DFT results

Q: What does HSE06@PBE give for ZnAl2O4 spinel (under uniaxial strain of +2.4% in the [001] direction, other dimensions fixed)?
A: The calculated energy gap is 5.74 eV.

Task: estimate the PBEsol result for AlB2-type MgB2 in P6/mmm (-1.5% uniaxial strain along [11-20], other dimensions held).
Answer: calculated energy gap 0.00 eV
In the lab, unstrained MgB2 (P6/mmm) shows a band gap of 0 eV (a metal, no gap).

Task: estimate the PBEsol result for wurtzite AlN in P63mc (+2.4% biaxial strain in the (0001) plane).
Answer: calculated smallest direct gap 3.576 eV
As measured, unstrained AlN (adamantine, P63mc) has a band gap of 6.2 eV (300 K).

Task: estimate the LDA result for Li2CuPb in F-43m.
Answer: minimum optical phonon frequency ω_min at the Γ point (imaginary modes negative) 141.6 cm-1